First-principles data

Compound; Symmetry; Case; expt.; Functional; Result
BaSr2Ti3O9; P4/mmm; -; -; PBEsol; "cell parameter a 3.922 Å; lattice parameter c 11.76 Å"
gallium aluminum arsenide (Ga4Al3As7); Cm; -; -; PBE; "cell parameter a 17.71 Å; unit-cell parameter b 4.074 Å; lattice parameter c 9.964 Å"
BiMn2SbO6; R3; Cd substituting for Mn (site 1 of 2), 1 in 6; -; PBE; "cell parameter a 5.654 Å; lattice parameter c 14.25 Å; ⟨dNN⟩ (dopant site, 6-fold coordination) 2.293 Å; relative change in mean atomic volume 3.101 %"
Si6Ge5Sn; P3m1; -; -; r²SCAN; "cell parameter a 3.973 Å; lattice parameter c 19.51 Å"
Ga4TeSe2S; P3m1; -; -; PBE+D3(BJ); "cell parameter a 3.819 Å; lattice parameter c 16.10 Å"
yttrium indium nitride (YInN2); Cmmm; -; -; r²SCAN; "cell parameter a 6.749 Å; unit-cell parameter b 13.42 Å; lattice parameter c 4.839 Å"
W2MoCrC4; Pmm2; -; -; r²SCAN; "cell parameter a 2.881 Å; unit-cell parameter b 5.569 Å; lattice parameter c 4.964 Å"
Al2GeSiO7; Cm; -; -; PBE; "cell parameter a 6.431 Å; unit-cell parameter b 7.890 Å; lattice parameter c 4.969 Å; crystal density 3.734 g/cm3; ⟨dNN⟩ 1.714 Å; average bond length from Ge to its 4 closest atoms 1.809 Å"
indium aluminum selenide (InAlSe3); R3c; -; -; PBEsol; "cell parameter a 6.648 Å; lattice parameter c 17.77 Å; crystal density 5.547 g/cm3; ⟨dNN⟩ 2.561 Å; average bond length from In to its 6 closest atoms 2.739 Å"
LuGa3; Pm-3m; -; a = 4.19 Å (cubic AuCu3-type, powder X-ray diffraction); r²SCAN; "cell parameter a 4.170 Å; crystal density 8.796 g/cm3; ⟨dNN⟩ 2.949 Å; minimum interatomic distance 2.949 Å"
rocksalt LaSb; -; Ca substitutional on La (CaLa), 1-in-16 replacement; -; PBEsol; "cell parameter a 6.447 Å; ⟨dNN⟩ (dopant site, 6-fold coordination) 3.227 Å; relative change in mean atomic volume -0.202 %"
Ge3Si5; Pm; -; -; PBEsol; "cell parameter a 6.756 Å; unit-cell parameter b 3.916 Å; lattice parameter c 6.763 Å"